Simulation summary

At the DFT-PBEsol level, hcp Hf in P63/mmc (-2% biaxial strain in the (0001) plane) shows a basal-plane ρλ of 15.99 10⁻¹⁶ Ω m², a ρλ figure of merit for c-axis transport of 10.81 10⁻¹⁶ Ω m², an energy relative to the unstrained structure of 12.19 meV/atom and an average of the two in-plane principal stresses (tension taken as positive) of -4.519 GPa. According to DFT-PBEsol, tetragonal Ru$_2$AlSi in P4/mmm ((1+1) SL) has a basal-plane ρλ of 8.868 10⁻¹⁶ Ω m², a ρλ figure of merit for c-axis transport of 9.833 10⁻¹⁶ Ω m², an isotropic Poisson ratio (VRH) of 0.278, a polycrystalline longitudinal sound velocity of 7.066 km s⁻¹, a S-wave velocity of the polycrystalline material of 3.918 km s⁻¹ and a Debye temperature from elastic constants of 557.6 K. According to DFT-PBEsol, fluorite-type AuGa$_2$ (ε$_{biax}$ = +3% in the (001) plane) has a basal-plane ρλ of 9.472 10⁻¹⁶ Ω m², a ρλ figure of merit for c-axis transport of 12.21 10⁻¹⁶ Ω m² and an average of the two in-plane principal stresses (tension taken as positive) of 2.244 GPa. According to DFT-PBEsol, RuTi2C2N in P-3m1 has a basal-plane ρλ of 16.72 10⁻¹⁶ Ω m², a ρλ figure of merit for c-axis transport of 6.899 10⁻¹⁶ Ω m², an isotropic Poisson ratio (VRH) of 0.310, a polycrystalline longitudinal sound velocity of 8.376 km s⁻¹, a S-wave velocity of the polycrystalline material of 4.393 km s⁻¹ and a Debye temperature from elastic constants of 687.6 K. At the DFT-r2SCAN level, α-titanium in P6$_3$/mmc (at 9 GPa) shows a basal-plane ρλ of 12.49 10⁻¹⁶ Ω m² and a ρλ figure of merit for c-axis transport of 9.740 10⁻¹⁶ Ω m². According to DFT-PBEsol, hcp lutetium has a basal-plane ρλ of 13.46 10⁻¹⁶ Ω m² and a ρλ figure of merit for c-axis transport of 5.788 10⁻¹⁶ Ω m². According to DFT-PBE, VB2 in P6/mmm (on the lattice of TaB2) has a basal-plane ρλ of 8.338 10⁻¹⁶ Ω m² and a ρλ figure of merit for c-axis transport of 6.399 10⁻¹⁶ Ω m². According to DFT-r2SCAN, rock-salt YSe in Fm-3m (-2% biaxial strain in the (001) plane) has a basal-plane ρλ of 10.27 10⁻¹⁶ Ω m², a ρλ figure of merit for c-axis transport of 10.78 10⁻¹⁶ Ω m², an energy relative to the unstrained structure of 14.87 meV/atom and an average of the two in-plane principal stresses (tension taken as positive) of -5.213 GPa. At the DFT-PBEsol level, AgTiS2 in P-3m1 shows a basal-plane ρλ of 10.59 10⁻¹⁶ Ω m² and a ρλ figure of merit for c-axis transport of 42.84 10⁻¹⁶ Ω m². At the DFT-PBEsol level, L12 Pt$_3$Sn (ε$_{biax}$ = -1% in the (001) plane) shows a basal-plane ρλ of 28.60 10⁻¹⁶ Ω m², a ρλ figure of merit for c-axis transport of 36.19 10⁻¹⁶ Ω m², an energy relative to the unstrained structure of 2.602 meV/atom and an average of the two in-plane principal stresses (tension taken as positive) of -2.664 GPa. According to DFT-r2SCAN, hexagonal ordered W$_{0.5}$Mo$_{0.5}$N in P-6m2 (in the TiMoN$_2$ lattice) has a basal-plane ρλ of 6.245 10⁻¹⁶ Ω m² and a ρλ figure of merit for c-axis transport of 4.643 10⁻¹⁶ Ω m². According to PBE+D3, hcp Mg in P63/mmc (+1.5% biaxial strain in the (0001) plane, other dimensions held) has a basal-plane ρλ of 9.801 10⁻¹⁶ Ω m², a ρλ figure of merit for c-axis transport of 9.118 10⁻¹⁶ Ω m², an energy relative to the unstrained structure of 2.780 meV/atom and an average of the two in-plane principal stresses (tension taken as positive) of 1.273 GPa. At the DFT-PBEsol level, Ru2GeTi in P4/mmm shows a basal-plane ρλ of 17.81 10⁻¹⁶ Ω m², a ρλ figure of merit for c-axis transport of 43.82 10⁻¹⁶ Ω m², an isotropic Poisson ratio (VRH) of 0.321, a polycrystalline longitudinal sound velocity of 6.133 km s⁻¹, a S-wave velocity of the polycrystalline material of 3.151 km s⁻¹ and a Debye temperature from elastic constants of 438.4 K. In experiments on Ru2GeTi (Fm-3m), the Debye temperature is 487 K (polycrystal, calorimetric, low-temperature heat capacity). At the optB88-vdW level, Ta in Im-3m (+2% biaxial strain in the (001) plane) shows a basal-plane ρλ of 4.392 10⁻¹⁶ Ω m², a ρλ figure of merit for c-axis transport of 3.971 10⁻¹⁶ Ω m², an energy relative to the unstrained structure of 8.986 meV/atom and an average of the two in-plane principal stresses (tension taken as positive) of 3.807 GPa. At the WC level, fcc silver (ε$_{biax}$ = -1% in the (001) plane) shows a basal-plane ρλ of 8.448 10⁻¹⁶ Ω m², a ρλ figure of merit for c-axis transport of 8.416 10⁻¹⁶ Ω m², an energy relative to the unstrained structure of 0.830 meV/atom and an average of the two in-plane principal stresses (tension taken as positive) of -0.640 GPa. At the DFT-r2SCAN level, body-centered cubic molybdenum (under uniaxial strain of +1% in the [111] direction) shows a basal-plane ρλ of 6.276 10⁻¹⁶ Ω m², a ρλ figure of merit for c-axis transport of 6.234 10⁻¹⁶ Ω m², an energy relative to the unstrained structure of 1.471 meV/atom and a σ (uniaxial, tension positive) of 2.799 GPa. According to DFT-PBEsol, hcp cadmium has a basal-plane ρλ of 12.43 10⁻¹⁶ Ω m² and a ρλ figure of merit for c-axis transport of 10.67 10⁻¹⁶ Ω m². At the DFT-PBE level, AlB2-type MgB2 in P6/mmm (-1.6% uniaxial strain along [0001]) shows a basal-plane ρλ of 8.697 10⁻¹⁶ Ω m², a ρλ figure of merit for c-axis transport of 9.904 10⁻¹⁶ Ω m², an energy relative to the unstrained structure of 2.171 meV/atom and a σ (uniaxial, tension positive) of -4.665 GPa. At the DFT-PBE level, β-Sn in I41/amd (at 6 GPa) shows a basal-plane ρλ of 7.641 10⁻¹⁶ Ω m² and a ρλ figure of merit for c-axis transport of 8.895 10⁻¹⁶ Ω m². At the DFT-PBE level, B2 ruthenium aluminide in Pm-3m (ε$_{biax}$ = -2.25% in the (111) plane) shows a basal-plane ρλ of 5.488 10⁻¹⁶ Ω m², a ρλ figure of merit for c-axis transport of 5.666 10⁻¹⁶ Ω m², an energy relative to the unstrained structure of 18.74 meV/atom and an average of the two in-plane principal stresses (tension taken as positive) of -10.04 GPa. At the DFT-r2SCAN level, fcc Ir in Fm-3m (-1.5% biaxial strain in the (001) plane) shows a basal-plane ρλ of 3.746 10⁻¹⁶ Ω m², a ρλ figure of merit for c-axis transport of 3.480 10⁻¹⁶ Ω m², an energy relative to the unstrained structure of 14.69 meV/atom and an average of the two in-plane principal stresses (tension taken as positive) of -11.36 GPa. At the DFT-PBEsol level, Pt2Si in I4/mmm (+1% biaxial strain in the (001) plane) shows a basal-plane ρλ of 16.97 10⁻¹⁶ Ω m², a ρλ figure of merit for c-axis transport of 6.306 10⁻¹⁶ Ω m², an energy relative to the unstrained structure of 3.335 meV/atom and an average of the two in-plane principal stresses (tension taken as positive) of 3.209 GPa. According to DFT-r2SCAN, trigonal Pt$_2$CuAl in P3m1 (in the Ag$_2$CuAl lattice) has a basal-plane ρλ of 10.23 10⁻¹⁶ Ω m² and a ρλ figure of merit for c-axis transport of 38.40 10⁻¹⁶ Ω m². At the DFT-r2SCAN level, tetragonal In (indium) in I4/mmm shows a basal-plane ρλ of 6.758 10⁻¹⁶ Ω m² and a ρλ figure of merit for c-axis transport of 7.715 10⁻¹⁶ Ω m².